Computed values

D03 Fe3Ga in No. 225 / OFR2 / volume 11.6 Å³ per atom [experiment: Fe3Ga (Pm-3m): volume 12.67 Å³/atom (diffraction)]
pyrochlore Er2Sn2O7 / r²SCAN / volume 12.5 Å³ per atom
orthorhombic NaCdPO4 in No. 62 / r²SCAN / volume 12.7 Å³ per atom [experiment: NaCdPO4 (Pna21): volume 12.71 Å³/atom (diffraction)]
zinc-blende BePo / HSE / volume 24.9 Å³ per atom
orthorhombic TaNb2Au in No. 65 / DFT-LDA / volume 16.9 Å³ per atom
cubic Ca in No. 229 / r²SCAN / volume 43.2 Å³ per atom [experiment: Ca (Fm-3m): volume 43.93 Å³/atom (298 K, diffraction)]
KMgP in P4/nmm / r²SCAN / volume 24.9 Å³ per atom
monoclinic TaVC in No. 10 / r2SCAN+rVV10 / volume 12.2 Å³ per atom
Ge5Te6 in R-3m / HSEsol / volume 26.4 Å³ per atom
orthorhombic Ba3Al2Ge3 in No. 63 / r2SCAN+rVV10 / volume 28.4 Å³ per atom
tetragonal Tb4Se5 in No. 87 / r²SCAN / volume 26.3 Å³ per atom
tetragonal GeV3O9 in No. 90 / r2SCAN+U / volume 13.1 Å³ per atom